HSE06@PBE run on Sn2GeSiO8 [Cmmm], +1.5% uniaxial strain along [010], other dimensions held finished: computed band-gap energy = 3.15 eV
DFT-PBE run on Zn2SeTe [P3m1] finished: CBM effective mass = 0.10 m₀
DFT-PBE run on Ti4CN3 [P4/mmm] finished: D(E) averaged from about 0.2 eV below to about 0.2 eV above EF = 0.400 states/eV per atom
DFT-PBEsol run on Cs2NaSbCl6 double perovskite [Fm-3m] finished: CBM effective mass = 0.55 m₀
DFT (LDA) run on NiAs-type PtSn finished: D(E) averaged from about 0.2 eV below to about 0.2 eV above EF = 0.383 states/eV per atom, average vF = 9.315 10⁵ m/s
DFT-PBEsol run on HgSTe4 [Pmmn] finished: average volume per atom = 29.8 A^3/atom
SevenNet-0 (machine-learned potential) run on Ni2CoPd [P-6m2] finished: min. optical phonon freq. at Γ (imag. as negative) = 62.21 cm⁻¹
AM05 run on HfSi2GeO8 [Cm] finished: average volume per atom = 10.6 A^3/atom
DFT-PBEsol run on CaCoSi2O6 [C2/c] finished: lattice constant a = 9.871 Å, lattice constant b = 8.840 Å, cell parameter along the c axis = 5.187 Å, density ρ = 3.824 g cm⁻³, nearest-neighbor distance averaged over all atoms = 1.737 Å, conventional-cell β = 105.4 °; vs observed: a = 9.806, b = 8.95, c = 5.243 Å (single crystal, single-crystal X-ray diffraction, on the paper's own axes)
DFT-r2SCAN run on CsCl-type ScRu finished: D(E) averaged from about 0.2 eV below to about 0.2 eV above EF = 0.825 states/eV per atom, average vF = 5.654 10⁵ m/s, Voigt–Reuss–Hill shear modulus = 58.43 GPa, E_VRH = 155.3 GPa, C11 = 266.4 GPa, C12 = 93.99 GPa; vs observed: Young's modulus = 155 GPa (B2)
DFT-PBEsol run on TiMn2 Laves phase, ε_[1-100] = +1.5%, uniaxial finished: mean ε_trans = -0.569 %
DFT-PBEsol run on In2AlSb3 [I-4m2] finished: min. optical phonon freq. at Γ (imag. as negative) = 38.56 cm⁻¹